| formula | space group | case | method | remark | result | lab value |
|---|---|---|---|---|---|---|
| Ga$_{2}$B$_{3}$N$_{4}$As | No. 160 | +2.4% biaxial strain in the (0001) plane | PBE+D3(BJ) | - | density of states within about 0.2 eV of the Fermi level 0.127 states/eV per atom; energy relative to the unstrained cell 16.22 meV/atom; mean in-plane stress, positive in tension 10.77 GPa | - |
| La$_{3}$AlC | No. 221 | +3% biaxial strain in the (001) plane, other dimensions held | PBEsol+SOC | - | density of states within about 0.2 eV of the Fermi level 0.779 states/eV per atom | - |
| IrCoSi2 | P21 | - | DFT-PBE | - | shear modulus (Hill average) 83.07 GPa; Young's modulus (Hill average) 223.1 GPa | - |
| MgCdSn$_{2}$O$_{6}$ | No. 146 | +1% biaxial strain in the (0001) plane | HSE06@PBE | - | calculated band gap 2.98 eV | - |
| SnGeO$_{4}$ | No. 65 | +3% biaxial strain in the (001) plane, other dimensions held | HSE03 | - | calculated band gap 2.02 eV | - |
| antimony selenide iodide | No. 62 | +1% uniaxial strain along [100] | PBE+D3(BJ) | - | mean electron mass 0.26 m_e | - |
| MgIrP$_{2}$ | No. 160 | - | SevenNet-l3i5 (machine-learned potential) | - | volume 20.7 Å³/atom | - |
| W$_{2}$PtNi | No. 47 | +1.5% biaxial strain in the (001) plane | EAM (force field) | without LO-TO splitting | top optical phonon 199 cm-1 | - |
| IrMn | Cmmm | - | DFT-r2SCAN | not the ground state | volume 14.4 Å³/atom | IrMn (P4/mmm): volume 13.53 Å³/atom (diffraction) |
| Al3GaO6 | R3 | - | DFT-PBE | - | volume 9.1 Å³/atom | - |
| Li4H4SeSO10 | #1 | - | DFT-PBEsol | - | lattice constant a 4.854 Å; lattice constant b 5.543 Å; lattice constant c 8.313 Å; density 2.349 g/cm³; mean distance to the nearest neighbour 1.470 Å; shortest distance from Li to its first shell of neighbours 1.917 Å | - |
| Cd4ZnO5 | R-3m | - | SevenNet-0 (machine-learned potential) | - | elastic constant C44 41.34 GPa; Poisson's ratio (Hill average) 0.380; longitudinal speed of sound in a polycrystal 5.017 km/s; transverse speed of sound in a polycrystal 2.210 km/s; elastic Debye temperature 316.4 K | - |
| Co2Ni6Si3Ge | P3m1 | - | PET-OMat-S (machine-learned potential) | - | shear modulus (Hill average) 55.30 GPa; Young's modulus (Hill average) 152.0 GPa; elastic constant C11 316.8 GPa; elastic constant C12 220.5 GPa; elastic constant C13 112.2 GPa; elastic constant C33 310.8 GPa | - |
| Mn3PtNi8 | P4/mmm | +3.6% biaxial strain in the (001) plane | DFT-PBE | - | strain normal to the (001) plane -4.217 % | - |
| TaW$_{2}$MoS$_{8}$ | No. 187 | - | r2SCAN+rVV10 | - | density of states within about 0.4 eV of the Fermi level 0.167 states/eV per atom | - |
| BiSbO4 | Cmmm | +2.4% uniaxial strain along [001], other dimensions held | GW (G0W0@PBE) | - | calculated band gap 1.47 eV | - |